Computed values

CuPtPS2 in Cmc21 | r²SCAN with spin-orbit coupling | spin splitting at the bottom of the conduction band with the r2SCAN meta-GGA: 82 meV | valley splitting energy at the top of the valence band with the r2SCAN meta-GGA: 0.000 meV
ScReAl in Imma | r²SCAN | net spin moment: 0.0 μB per atom
ullmannite-type PdSbS | r²SCAN+rVV10 | cell volume per atom: 20 Å^3/atom
cubic Co1 Ni3 Si8 in Pm-3m | r²SCAN | bulk modulus B0: 177 GPa
tetragonal Au1 Pd6 Zr1 in P4/mmm | r²SCAN | formation energy: -0.5 eV atom⁻¹
ZrSiO4 in I41/amd | HSE06 | calculated direct band gap: 6.77 eV | calculated SOC-corrected band gap: 6.49 eV | calculated density: 4.66 g cm⁻³ | formation energy with respect to competing phases: -20 meV per atom [experimental value: band gap 7.1 eV (estimate from synchrotron-excited luminescence spectra), density 4.68 g/cm³ (zircon, theoretical density)]
cubic ordered Mg0.25Cd0.75Se(1 0 0) surface in P-43m | r²SCAN | E_surf: 0.5 J/m2
Ba15CaTe8O40 in P1 | r²SCANh | formation energy: -2.3 eV atom⁻¹